## trigonal SnGeO₄ (P3̄m1), -1% biaxial strain in the (0001) plane
rVV10 results
cell length a: 3.082 Å
lattice constant c: 9.065 Å
density ρ: 5.685 g cm⁻³
mean nearest-neighbour (NN) spacing: 2.050 Å
shortest Sn–neighbor distance in the first coordination shell: 2.091 Å
longest Sn–neighbour distance in the first coordination sphere: 2.091 Å

## trigonal Co₃Cu₄Ti (P3m1)
DFT (PBE) results
magnetization M: 0.57 Bohr magnetons per atom

## face-centered cubic titanium
SevenNet-l3i5 (machine-learned potential) results
cell volume per atom: 17.3 Å³/atom
experiment: Ti (P63/mmc): volume 17.64 Å³/atom (diffraction)

## orthorhombic tellurium (Cmmm)
DFT-LDA results
remark: doubtful: it includes the strain energy of another functional's geometry
energy relative to the P3121 phase: 18.69 meV/atom

## NaAgBr2 (P4/mmm), on the lattice of NaAgCl2
DFT (PBEsol) results
lowest ω_opt(Γ) (< 0 if imaginary): 19.25 cm⁻¹
mean high-frequency relative permittivity: 5.099
orientationally averaged refractive index in the long-wavelength limit: 2.258
refractive index difference ne − no: 0.007

## Mn2O3 (R-3c), no spin
r2SCAN meta-GGA results
remark: doubtful: it includes the strain energy of another functional's geometry
E − EFM (FM-initialized reference): 1010 meV per Mn atom

## GdScO3 (Pnma), +1.6% uniaxial strain along [010], other dimensions held
DFT (PBEsol) results
magnetization M: 1.40 Bohr magnetons per atom

## YTe (F-43m)
revPBE results
E_form: -0.92 eV atom⁻¹

## LaCrGe3 (P63/mmc), +3% biaxial strain in the (11-20) plane
DFT-LDA results
magnetization M: 0.26 Bohr magnetons per atom
experiment: unstrained LaCrGe3 (hexagonal, P63/mmc): saturation moment per atom 0.25 μB

## Ruddlesden-Popper distrontium titanate (I4/mmm), -0.75% biaxial strain in the (100) plane
PET-MAD-S 1.6+D3(BJ) (machine-learned potential) results
remark: without LO-TO splitting
highest optical phonon frequency at Γ: 583 cm⁻¹
experiment: unstrained Sr2TiO4 (I4/mmm): highest zone-centre phonon 578 cm⁻¹ (powder, Raman)

## TaMo3 (Pmma)
r2SCAN+D3(BJ)-ATM+SOC results
density of states N(E) averaged over approximately EF ± 0.4 eV: 0.457 states/eV per atom

## cubic europium(II) titanate (Pm3̄m), on the lattice of LaTiO3
DFT (PBEsol) results
mean nearest-neighbour (NN) spacing: 2.115 Å
mean distance between the europium site and the 12 closest atoms: 2.763 Å

## rhombohedral Li₂NbBiSe₆ (R3̄)
DFT (PBEsol) results
density of states N(E) averaged over approximately EF ± 0.2 eV: 0.639 states/eV per atom

## tetragonal Cr₃GeP (P4̄2₁m)
DFT (PBEsol) results
E_form: 0.07 eV atom⁻¹

## monoclinic Ga₃AlO₆ (Cm)
HSE06 hybrid DFT results
calculated E_gap: 4.63 eV
experiment: Al0.5Ga1.5O3 (alloy, monoclinic beta, C2/m): band gap 5.15 eV (film, XPS energy loss onset)

## beta-cobalt metal
SevenNet-l3i5 (machine-learned potential) results
compression modulus: 99 GPa
experiment: bulk modulus 182 GPa (300 K)